Computed values

When GeSb2STe3 in R3m is calculated with PET-OMat-S (machine-learned potential) (remark: doubtful: it includes the strain energy of another functional's geometry), the energy of formation is -0.11 eV/atom.
We ran DFT-r2SCAN on B27 TiSi and found that its density of states within about 0.2 eV of the Fermi level is 0.276 states/eV per atom.
We ran PET-OMAD-S (machine-learned potential) on Na3PSe4 in P-42_1c and found that its bulk modulus is 23 GPa.
When the neutral Ga self-interstitial (Ga_i) in In6GaAlN8 in P3m1 (32-atom cell) is calculated with DFT (LDA), the largest shift of a host atom is 0.165 Å.
We ran DFT-r2SCAN on ZrTi3N4 in C2/m and found that its density of states within about 0.4 eV of the Fermi level is 0.392 states/eV per atom.
We ran PBE+D3(BJ) on InSb2S4Cl in C2/m and found that its volume is 23.7 Å³/atom. As measured, it has a volume of 24.32 Å³/atom (293 K, diffraction).
When a neutral missing Te atom (v_Te) in a sheet of HfSeTe (under +2% of biaxial strain in its plane, 36-atom cell, from the pure elements) is calculated with DFT-PBE (remark: doubtful: it includes the strain energy of another functional's geometry), the defect formation energy is 2.10 eV.
We ran PBE+D3(BJ) on ZrMo2O8 in P-3m1 and found that its energy of formation is -2.40 eV/atom.
We ran SCAN on Sb2STe2 in C2/m (remark: doubtful: the average over energy may be far from the value at the Fermi level itself, and can even change the other way) and found that its density of states within about 0.4 eV of the Fermi level is 0.040 states/eV per atom.
When CdTaVO6 in Cm is calculated with DFT-PBEsol (remark: doubtful), the hole mass (harmonic mean over directions) is 1.296 m_e.
We ran rev-vdW-DF2 on a neutral Hf vacancy in HfTaNbC3 in P3m1 (24-atom cell) and found that its density of states within about 0.4 eV of the Fermi level is 0.279 states/eV per atom.
When an In substitutional on Ga (In_Ga) (14-fold site) in Li2RhPtGa4 in R-3m (under +2% of biaxial strain in the (0001) plane ({111} on the underlying cubic axes), 1 in 16) is calculated with DFT-PBE, the substitution energy is 0.34 eV.